Simulation summary

With HSE06@PBE, we obtain for CsPbCO3H in P-6m2 (at 4.5 GPa) a theoretical band-gap energy of 1.56 eV.
Calculations on InAl5As4P2 in P3m1 (at 6 GPa) with DD-r²SCANH yield a theoretical band-gap energy of 2.34 eV.
With B3LYP, we obtain for Mg4CdHgS6 in P1 (fixed Mg4CdHgSe6 cell) a theoretical band-gap energy of 2.79 eV.
With vdW-DF-C09, we obtain for stannite CuMn2InSe4 (uniaxial strain ε = -1% along [110]) a theoretical band-gap energy of 0.94 eV.
Calculations on Ti3NbC2N2 in R3m (-4.5% strain along [11-20], no Poisson relaxation) with BEEF-vdW yield a theoretical band-gap energy of 0.00 eV.
With HSE06 hybrid DFT, we obtain for NiAs-type CrTe in P6_3/mmc a theoretical band-gap energy of 0.00 eV. When it is measured, the band gap is 0 eV (B8_1 (NiAs type), metallic, no gap).
With HSE06 hybrid DFT, we obtain for KBa2BiO5 in Immm (-1% biaxial strain in the (010) plane) a theoretical band-gap energy of 3.16 eV.
With rev-vdW-DF2, we obtain for PbAs in P6_3/mmc a theoretical band-gap energy of 0.00 eV.
Calculations on K3MgZn2P3O12 in C2 (fixed K3MgZn2As3O12 cell) with PBEsol0 yield a theoretical band-gap energy of 6.56 eV.
Calculations on Cs2LiBiCl6 in Fm-3m with r²SCANh yield a theoretical band-gap energy of 4.66 eV.
Calculations on B1 InN with HSE06 hybrid DFT yield a theoretical band-gap energy of 1.05 eV. In the lab, InN (phase not stated) shows a band gap of 0.7 eV (298 K, low doping, approximate).
Calculations on Pb2BiTaO6 in C2/m with HSE06@PBE yield a theoretical band-gap energy of 2.66 eV.
With HSE06 hybrid DFT, we obtain for CsKLaBiTe4 in P2/m a theoretical band-gap energy of 1.98 eV.
Calculations on Ru2FeAl in Fm-3m ((110) biaxial strain, ε = +0.8%) with HISS (remark: not the ground state) yield a theoretical band-gap energy of 0.00 eV.
With TPSS, we obtain for TiMo3N4 in P2/m a theoretical band-gap energy of 0.00 eV.
Calculations on La8P4Se2S in C2/m (-2.4% uniaxial strain along [010]) with DFT (PBEsol) yield a theoretical band-gap energy of 0.00 eV.
With r2SCAN meta-GGA, we obtain for LaNiSn2 in Cmcm ((001) biaxial strain, ε = +1.6%) a theoretical band-gap energy of 0.00 eV.
With r2SCAN meta-GGA, we obtain for HfTaSi3C5 in Cm (fixed TaTiSi3C5 cell) a theoretical band-gap energy of 0.00 eV.
Calculations on CaIrCoSi2 in C2 with optPBE-vdW yield a theoretical band-gap energy of 0.00 eV.
With RS-DDH, we obtain for C13H12N2O2 in P-1 ((001) biaxial strain, ε_∥ = +2.4%, ε_⊥ = 0) a theoretical band-gap energy of 5.48 eV.
Calculations on TaMo in C2/m with HSEsol yield a theoretical band-gap energy of 0.00 eV.
Calculations on CaCu2O3 in Pmmn ((001) biaxial strain, ε_∥ = +1%, ε_⊥ = 0) with HSE06 hybrid DFT yield a theoretical band-gap energy of 0.00 eV.
With HSE06 hybrid DFT, we obtain for SrCaTi4O10 in P1 ((100) biaxial strain, ε_∥ = -3%, ε_⊥ = 0) a theoretical band-gap energy of 4.51 eV.
Calculations on Y2GaAlN4 in C2/m (uniaxial strain ε = -1% along [010]) with HSE06 hybrid DFT yield a theoretical band-gap energy of 2.16 eV.
With DD-r²SCANH, we obtain for AlSCl in R3m a theoretical band-gap energy of 6.11 eV.
With BEEF-vdW, we obtain for Mg2Pt4AlGa3 in C2/c a theoretical band-gap energy of 0.00 eV.
Calculations on VO2 in Pbcn with HSE06 hybrid DFT (remark: doubtful) yield a theoretical band-gap energy of 1.03 eV. When VO2 (phase not stated) is measured, the optical gap is 0.6 eV (semiconducting low-temperature phase, approximate, gradual absorption edge, optical absorption).
With PBEsol+DMFT, we obtain for Fe2Ir2Co2GaSi in P-4m2 a theoretical band-gap energy of 0.00 eV.
Calculations on HfSnS3Se in Cm (uniaxial strain ε = -2.4% along [010]) with HSE06+D3(BJ) (remark: doubtful) yield a theoretical band-gap energy of 0.33 eV.
With evGW@r²SCAN, we obtain for As4Te5 in P21/m a theoretical band-gap energy of 1.52 eV.
With DFT (PBEsol), we obtain for Ta6CrMo5 in Immm ((010) biaxial strain, ε = +1.5%) a theoretical band-gap energy of 0.00 eV.
With WC, we obtain for Heusler Co2MnGa (uniaxial strain ε = -2.4% along [110]) a theoretical band-gap energy of 0.00 eV. Experiment gives unstrained Co2MnGa (Fm-3m) a band gap of 0 eV (a metal, no gap).